primitive-mixed CuAu Cu2ZnSnS4 by MACE-MPA-0 (machine-learned potential) → volume 20.4 Å³/atom [measured: Cu2ZnSnS4 (I-4): volume 20.02 Å³/atom (293 K, diffraction)]
Mg3 Pd6 Ti2 Zr1 [Immm, no. 71] by PET-MAD-S 1.6 (machine-learned potential) → volume 16.2 Å³/atom
Au1 Co1 Se2 [P6_3/mmc, no. 194] by HSE06 → volume 19.8 Å³/atom
Cu1 O1 [P4_2/mmc, no. 131] by HSE06 → volume 10.9 Å³/atom [measured: Cu1 O1 (C2/c): volume 9.85 Å³/atom (diffraction)]
ordered Mg0.5Zn0.5SnP1.5Sb0.5 [P1, no. 1] by PBEsol → volume 25.5 Å³/atom
K4ZnSb2 [R-3m] by r²SCAN+SOC → volume 42.8 Å³/atom
ordered Sn0.5Ge0.5 [P-3m1, no. 164], under biaxial strain of +0.8% in the (0001) plane by r²SCAN → volume 29.4 Å³/atom
scheelite-type YAsO4 [I4_1/a, no. 88] by LDA → volume 11.2 Å³/atom [measured: YAsO4 (I41/amd): volume 12.40 Å³/atom (diffraction)]
CSi3 [P-6m2], +2.25% biaxial strain in the (0001) plane by PBEsol → volume 15.0 Å³/atom
S3 Sc2 [R-3c, no. 167], under biaxial strain of -0.8% in the (11-20) plane by MACE-MPA-0 (machine-learned potential) → volume 21.1 Å³/atom
Sc1 Se2 [P-1, no. 2] by r²SCAN → volume 24.5 Å³/atom
Cr1 O2 Sn1 [P6_3/mmc, no. 194], under biaxial strain of +0.75% in the (11-20) plane by HISS → volume 13.2 Å³/atom
La2 Ni1 Zn1 [Amm2, no. 38], 4.5 GPa by PET-OMat-S (machine-learned potential) → volume 23.1 Å³/atom
In4Sn [C2/m], -0.75% biaxial strain in the (001) plane by AM05 → volume 25.6 Å³/atom
Ag1 Au3 In8 [Pm-3m, no. 221] by PBEsol → volume 23.4 Å³/atom
Ge1 La1 O6 Ta1 [P-31c, no. 163] by r²SCAN → volume 13.2 Å³/atom
Au1 Hf4 Ir1 [P4/mmm, no. 123] by HSE06 → volume 19.7 Å³/atom
O1 Zn1 [R3m, no. 160] by HSE06 → volume 11.9 Å³/atom [measured: O1 Zn1 (P63mc): volume 11.90 Å³/atom (293 K, diffraction)]
α-Si3N4 by PBEsol → volume 10.5 Å³/atom [measured: volume 10.49 Å³/atom (diffraction)]
Ca3AsClBr2 [P4/mmm] by r²SCAN → volume 28.8 Å³/atom
Ir3 Pd1 Y4 [P4/mmm, no. 123] by HSE06 → volume 20.1 Å³/atom
Au1 Cu4 In3 Sn4 [I-42m, no. 121] by r²SCAN → volume 20.8 Å³/atom
C3 Hf1 N1 Ti3 [Amm2, no. 38] by r²SCAN+D3(BJ)-ATM+SOC → volume 10.5 Å³/atom
RbCaCO3F [P-6m2] by vdW-DF3-opt2 → volume 14.9 Å³/atom [measured: RbCaCO3F (P-62m): volume 15.51 Å³/atom (293 K, diffraction)]
Ba1 Ga3 In1 [I-4m2, no. 119] by r²SCAN+rVV10 → volume 23.8 Å³/atom
Br6 K1 Na1 Te1 [P312, no. 149], -0.5% axial strain in the [11-20] direction by PBEsol → volume 36.0 Å³/atom
rock-salt YP [Fm-3m, no. 225] by BEEF-vdW → volume 22.8 Å³/atom [measured: volume 22.69 Å³/atom (diffraction)]
C4 Si2 Ti5 W1 [P3m1, no. 156] by SevenNet-l3i5 (machine-learned potential) → volume 12.1 Å³/atom
Pd1 Ta1 [P4/nmm, no. 129] by PBEsol → volume 16.1 Å³/atom
ordered In0.25Al0.75Sb0.5As0.5 [Cm, no. 8], under biaxial strain of -1.6% in the (010) plane by HSE06 → volume 26.7 Å³/atom
Al2 Ba1 [Fd-3m, no. 227] by OFR2 → volume 25.0 Å³/atom
In2 S2 Sn1 Te2 [R3m, no. 160] by LDA → volume 25.6 Å³/atom